DFT results

Within DFT-r2SCAN, Li2CdZnIn2As2P2 (Fmm2) is found to have a volume of 21.6 Å3/atom.
Within DFT-r2SCAN, CdIn<sub>2</sub>O<sub>6</sub>Ti (R3) is found to have a volume of 12.2 Å3/atom.
Within r2SCAN+U, CuPd3O4 (Pmna) is found to have a volume of 12.0 Å3/atom.
C<sub>2</sub>Ta<sub>2</sub>VW<sub>2</sub> (I4/mmm) was studied in DFT-PBEsol, where its volume equals 12.8 Å3/atom.
dicalcium plumbide (Ca<sub>2</sub>Pb) (Pnma) was studied in DFT-HSE06, where its volume equals 33.1 Å3/atom.
Within DFT-r2SCAN, half-Heusler CuMgSb is found to have a volume of 19.7 Å3/atom. Experimentally, it has a volume of 19.55 Å³/atom (diffraction).
Within r2SCAN+rVV10, K4AgTe3 (I4/mcm) is found to have a volume of 32.5 Å3/atom.
NiTc<sub>3</sub>V<sub>4</sub> (Im-3m) was studied in DFT-r2SCAN, where its volume equals 13.3 Å3/atom.
Within DFT-r2SCAN, Mg<sub>2</sub>O<sub>12</sub>Si<sub>5</sub> (I222) is found to have a volume of 14.0 Å3/atom.
Within DFT-r2SCAN, CuO<sub>6</sub>W<sub>2</sub> (R32) is found to have a volume of 11.5 Å3/atom.
Mo<sub>2</sub>RuTe<sub>4</sub> (P-1) was studied in r2SCAN+rVV10, where its volume equals 25.3 Å3/atom.
Within DFT-r2SCAN, As<sub>2</sub>Ga<sub>2</sub>Na (R-3m) is found to have a volume of 22.9 Å3/atom.
BiCs<sub>2</sub>In (I4<sub>1</sub>cd) was studied in r2SCAN+rVV10, where its volume equals 46.4 Å3/atom.
Within r2SCAN+rVV10, BaGa<sub>4</sub>Te<sub>7</sub> (Pmn2<sub>1</sub>) is found to have a volume of 32.8 Å3/atom.
Sb4O4BrF3 (Pc) was studied in r2SCAN+rVV10, where its volume equals 17.7 Å3/atom.
BaAgN (P42/mmc) was studied in r2SCAN+rVV10, where its volume equals 21.9 Å3/atom.
Within DFT-HSE06, germanium arsenide (GeAs) (Pnnm) is found to have a volume of 30.0 Å3/atom.
Within DFT-r2SCAN, silicon ditelluride (SiTe<sub>2</sub>) (Fdd2) is found to have a volume of 37.0 Å3/atom.
Within r2SCAN+rVV10, BiNa<sub>3</sub>Se<sub>3</sub> (P2<sub>1</sub>3) is found to have a volume of 25.0 Å3/atom.
Within r2SCAN+U, Na6Cu3Ti2GeO12 (P-1) is found to have a volume of 10.5 Å3/atom.
Within r2SCAN+rVV10, BeCs<sub>4</sub>Sn<sub>2</sub>Te<sub>8</sub>Zn (P4<sub>2</sub>/nnm) is found to have a volume of 37.1 Å3/atom.
Within DFT-r2SCAN, NbO<sub>4</sub>V (I4<sub>1</sub>md) is found to have a volume of 11.0 Å3/atom.
Within r2SCAN+rVV10, BiIrMg (F-43m) is found to have a volume of 21.5 Å3/atom.
cation-ordered orthorhombic zinc titanium nitride was studied in DFT-r2SCAN, where its volume equals 12.0 Å3/atom.